Crystal; Symmetry; Case; Functional; Result; lab value
NiCsCl3; P6_3/mmc; -; GGA-PBE; compression modulus 15 GPa; bulk modulus 22 GPa (295 K, from ultrasonic elastic constants)
CoFe4 (110) surface; I4/m; 13.5 Å slab; r²SCAN; total magnetic moment per atom 2.61 μ_B/atom; -